First-principles data

Formula & Symmetry & System & Method & Remark & Result & expt. \\
\hline
Cu$_{2}$Nb & No. 139 & fixed MoCu$_{2}$ cell & SG4 & - & elastic stiffness c13 182.1 GPa; elastic stiffness c33 278.9 GPa; elastic stiffness c44 130.0 GPa; VRH Poisson's ratio 0.353; longitudinal sound speed in the polycrystalline material 5.757 km s⁻¹; polycrystalline shear wave velocity 2.740 km s⁻¹ & - \\
Al$_{8}$Ir$_{3}$Pt$_{2}$Rh$_{3}$ & No. 42 & ordered Fmm2 structure with 71% unlike-atom pairs & PET-MAD-S 1.6 (machine-learned potential) & doubtful: it relaxed to a cell whose proportions differ from the given one's by over 8% & average volume per atom 13.7 Å³ per atom & - \\
C$_{5}$H$_{10}$N$_{2}$O$_{5}$ & No. 15 & external pressure of 1.5 GPa & evGW0@r²SCAN & - & calculated minimum direct band gap 8.525 eV & - \\
HfN$_{7}$Nb$_{5}$W & No. 107 & - & OFR2 & - & calculated E$_{gap}$ 0.00 eV & - \\
Ba3NiO4 & R-3c & -0.5% biaxial strain in the (0001) plane & PET-OMat-S (machine-learned potential) & - & ΔE vs. the undeformed cell 0.437 meV atom⁻¹; avg. in-plane stress (+ = tension) -0.707 GPa & - \\
PbZn3Se3Te & Pmm2 & on the lattice of PbCd3Se3Te & HSE06 & - & calculated minimum direct band gap 2.130 eV & - \\
MoCu5 & P-62m & on the lattice of MoNi5 & PBEsol & - & calculated E$_{gap}$ 0.00 eV & - \\
4H-S$_{2}$Sn & - & ε_[11-20] = -1%, uniaxial & MACE-MPA-0+D3(BJ) (machine-learned potential) & - & ΔE vs. the undeformed cell 0.874 meV atom⁻¹; uniaxial stress (tension positive) -1.271 GPa & - \\
AlMoNb$_{2}$ & No. 123 & - & LDA & doubtful: it includes the strain energy of another functional's geometry & energy relative to the Fm-3m ordering -81.68 meV atom⁻¹ & - \\
BaFeRhO6 & P312 & at 4.5 GPa & r²SCAN-L & doubtful & magnetic moment 0.11 μ_B/atom & - \\
CoNi$_{2}$PtW$_{2}$ & No. 99 & - & PBEsol & - & density of electronic states g(E) within roughly 0.2 eV on either side of the Fermi level 1.062 states/eV per atom; degree of spin polarisation around E$_{F}$ -22.95 %; shear modulus (VRH average) 106.1 GPa; E$_{VRH}$ 281.9 GPa; elastic stiffness c11 468.6 GPa; elastic stiffness c12 160.4 GPa & - \\
pyrochlore Ca$_{2}$O$_{7}$Ta$_{2}$ & - & (001) biaxial strain, ε = -2% & HSE06 & - & calculated density 6.641 g/cm^3; avg. NN distance r$_{NN}$ 2.035 Å; shortest Ta–X distance (X in the first shell) 1.949 Å; maximum first-shell Ta–neighbour separation r$_{max}$ 1.967 Å; strain along the (001) plane normal 1.410 % & - \\
cubic perovskite BaNbO$_{3}$ & - & - & PET-MAD-S 1.6 (machine-learned potential) & - & longitudinal sound speed in the polycrystalline material 6.641 km s⁻¹; polycrystalline shear wave velocity 3.752 km s⁻¹; elastic Debye temperature θ$_{D}$ 517.9 K & - \\
AlAsGa$_{3}$Sb$_{3}$ & No. 156 & (0001) biaxial strain, ε = -2% & PBEsol & - & average volume per atom 26.4 Å³ per atom & - \\
Ne & P63/mmc & - & r²SCAN+D3(BJ) & - & effective mass of electrons 0.76 m_e & Ne (solid, Fm-3m): electron mass = 0.5 m_e (from Wannier series of methyl iodide impurity, impurity absorption spectra) \\
CuO$_{3}$Sn$_{2}$ & No. 59 & - & r²SCAN+D3(BJ) & - & calculated density 6.837 g/cm^3; avg. NN distance r$_{NN}$ 2.077 Å; cell length a 3.365 Å; unit cell dimension b 10.82 Å; unit cell dimension c 4.654 Å; mean Cu-site bond distance (CN = 3) 2.082 Å & - \\
Br$_{3}$Fe & No. 148 & - & TASK & not the ground state & magnetic moment 1.25 μ_B/atom & - \\
I$_{6}$In$_{2}$RbY & No. 146 & - & HSE06 & - & enthalpy of formation -1.26 eV/atom & - \\
Mn2Fe3In4 & P-3m1 & at 12 GPa & HSE06 & - & density of electronic states g(E) within roughly 0.2 eV on either side of the Fermi level 0.251 states/eV per atom; degree of spin polarisation around E$_{F}$ -31.18 %; maximum site-projected spin moment 3.929 μ_B & - \\
CdOZnZr$_{4}$ & No. 2 & - & r2SCAN & - & calculated E$_{gap}$ 0.00 eV & - \\
orthorhombic FeSi$_{2}$ & - & external pressure of 4 GPa & r²SCAN+rVV10 & - & hole effective mass (harmonic mean over directions) 0.269 m_e & FeSi2 (Cmce) at ambient pressure: hole mass = 0.9 m_e (multi-band fit to Udono's measured conductivity) \\
orthorhombic-I HfO$_{2}$ & - & ε_[100] = +2%, uniaxial & PET-OMAD-S (machine-learned potential) & - & average volume per atom 11.0 Å³ per atom & unstrained HfO2 (Pbca): volume = 11.04 Å³/atom (diffraction) \\
C$_{6}$CrNb$_{2}$Ta$_{3}$ & No. 156 & - & r2SCAN & - & density of electronic states g(E) within roughly 0.4 eV on either side of the Fermi level 0.305 states/eV per atom; degree of spin polarisation around E$_{F}$ -1.61 %; maximum site-projected spin moment 2.177 μ_B & - \\
Cu$_{3}$Mo & No. 59 & - & WC & - & density of electronic states g(E) within roughly 0.4 eV on either side of the Fermi level 0.846 states/eV per atom & - \\
V2WFe2 & R-3m & - & PBEsol & - & bulk elastic modulus 229 GPa & - \\
AuCu$_{5}$Sn$_{2}$ & No. 25 & - & SevenNet-l3i5 (machine-learned potential) & - & average volume per atom 15.4 Å³ per atom & - \\
Br$_{6}$Tl$_{2}$W & No. 225 & - & vdW-DF3-opt1 & - & enthalpy of formation -0.86 eV/atom & - \\
Rh2RuAl4 & R3m & +1% biaxial strain in the (0001) plane & PET-OMat-S (machine-learned potential) & - & ΔE vs. the undeformed cell 2.605 meV atom⁻¹; avg. in-plane stress (+ = tension) 2.753 GPa & - \\
AgCsNpS$_{3}$ & No. 63 & (001) plane strained biaxially by +3.6%, remaining dimensions unchanged & r2SCAN & - & magnetic moment 0.50 μ_B/atom & - \\
CS$_{14}$ & No. 166 & - & SevenNet-l3i5+D3(BJ) (machine-learned potential) & - & average volume per atom 24.3 Å³ per atom & volume = 25.30 Å³/atom (diffraction) \\
sigma-Ta2Al & P42/mnm & +3.6% biaxial strain in the (110) plane & r2SCAN & - & strain along the (110) plane normal -2.467 % & - \\
As$_{4}$SSc$_{4}$Zn & No. 160 & - & PET-OMAD-S (machine-learned potential) & - & average volume per atom 25.9 Å³ per atom & - \\